{"formula": "strontium monotelluride", "sg": "#194", "xc": "hybrid DFT (HSE06)", "theoretical least direct gap [eV]": 2.91, "experiment": "SrTe (Fm-3m): smallest direct gap = 3.6 eV (optical spectroscopy)"}
{"formula": "ThPdBi", "sg": "#189", "xc": "r2SCAN+rVV10", "net magnetic moment [μB/atom]": 0.00}
{"formula": "Na3HoCl6", "sg": "#148", "case": "without spin polarization", "xc": "DFT (r2SCAN)", "remark": "4f levels left out", "theoretical least direct gap [eV]": 6.17}
{"formula": "cesium metaniobate", "sg": "#12", "xc": "DFT (r2SCAN)", "remark": "with a line 94% as strong at 209 cm⁻¹", "strongest Raman line between 120 and 400 cm⁻¹ [cm⁻¹]": 397}